perovskite CaHfO3; r²SCAN, at 300 K with vibrations; volume at 300 K with vibrations by r2SCAN 12.83 Å³ per atom
Sc2InAl2 intermetallic (P4/mbm); r²SCAN, at 300 K with vibrations; volume at 300 K with vibrations by r2SCAN 20.53 Å³ per atom
Zn3BeS4 (zinc beryllium sulfide) (I-42m); r²SCAN+rVV10, at 300 K with vibrations; volume at 300 K with vibrations by r2SCAN 18.13 Å³ per atom
Zn2SeS (P-4m2); r²SCAN, at 300 K with vibrations; volume at 300 K with vibrations by r2SCAN 21.29 Å³ per atom
YB4 (yttrium boride) (P4/mbm); r²SCAN, at 300 K with vibrations; volume at 300 K with vibrations by r2SCAN 10.26 Å³ per atom; vs experiment: volume = 10.16 Å³/atom (diffraction)
Magnéli phase V5O9 (P-1); r²SCAN, at 300 K with vibrations; volume at 300 K with vibrations by r2SCAN 10.07 Å³ per atom; vs experiment: volume = 9.99 Å³/atom (diffraction)
MgZnTeSe (R3m); r²SCAN, at 300 K with vibrations; volume at 300 K with vibrations by r2SCAN 27.86 Å³ per atom
NaSrCu intermetallic (Cmcm); r²SCAN, at 300 K with vibrations; volume at 300 K with vibrations by r2SCAN 33.07 Å³ per atom
Hf8GeSi7 (P-1); r²SCAN, at 300 K with vibrations; volume at 300 K with vibrations by r2SCAN 17.22 Å³ per atom
double perovskite Ba2MnWO6 (Fm-3m); r²SCAN, at 300 K with vibrations; volume at 300 K with vibrations by r2SCAN 13.98 Å³ per atom
rock-salt HfN (Fm-3m); r²SCAN, at 300 K with vibrations; volume at 300 K with vibrations by r2SCAN 11.69 Å³ per atom; vs experiment: volume = 11.53 Å³/atom (diffraction)
BaMg2Bi2 intermetallic (P-3m1); r²SCAN+rVV10, at 300 K with vibrations; volume at 300 K with vibrations by r2SCAN 34.25 Å³ per atom; vs experiment: volume = 33.63 Å³/atom (diffraction)
CrF3 (chromium fluoride) (R-3c); r²SCAN, at 300 K with vibrations; volume at 300 K with vibrations by r2SCAN 11.96 Å³ per atom
Zr3Mn4Ge4 (zirconium manganese germanide) (Immm); r²SCAN, at 300 K with vibrations; volume at 300 K with vibrations by r2SCAN 16.86 Å³ per atom
NiMnFeS4 (nickel manganese iron sulfide) (Imma); r²SCAN, at 300 K with vibrations; volume at 300 K with vibrations by r2SCAN 17.20 Å³ per atom
NbMnPd6 (P4/mmm); r²SCAN, at 300 K with vibrations; volume at 300 K with vibrations by r2SCAN 15.26 Å³ per atom
Ba4Zr3O10 (I4/mmm); r²SCAN, at 300 K with vibrations; volume at 300 K with vibrations by r2SCAN 15.88 Å³ per atom
MnP-type PdSi (Pnma); r²SCAN, at 300 K with vibrations; volume at 300 K with vibrations by r2SCAN 14.93 Å³ per atom; vs experiment: volume = 14.65 Å³/atom (diffraction)
CdZn4Se5 (I-4); r²SCAN+rVV10, at 300 K with vibrations; volume at 300 K with vibrations by r2SCAN 23.66 Å³ per atom
Lu2RuCu3Si4 (lutetium ruthenium copper silicide) (P-4m2); r²SCAN, at 300 K with vibrations; volume at 300 K with vibrations by r2SCAN 15.40 Å³ per atom
ScPdZn intermetallic (Cmcm); r²SCAN, at 300 K with vibrations; volume at 300 K with vibrations by r2SCAN 17.25 Å³ per atom
LaCoNiAs2 (lanthanum cobalt nickel arsenide) (P4/nmm); r²SCAN, at 300 K with vibrations; volume at 300 K with vibrations by r2SCAN 16.98 Å³ per atom
SrLaMnNbO6 (Pc); r²SCAN, at 300 K with vibrations; volume at 300 K with vibrations by r2SCAN 13.30 Å³ per atom
Cs2Li2GeO4 (P-1); r²SCAN, at 300 K with vibrations; volume at 300 K with vibrations by r2SCAN 17.10 Å³ per atom; vs experiment: volume = 16.72 Å³/atom (diffraction)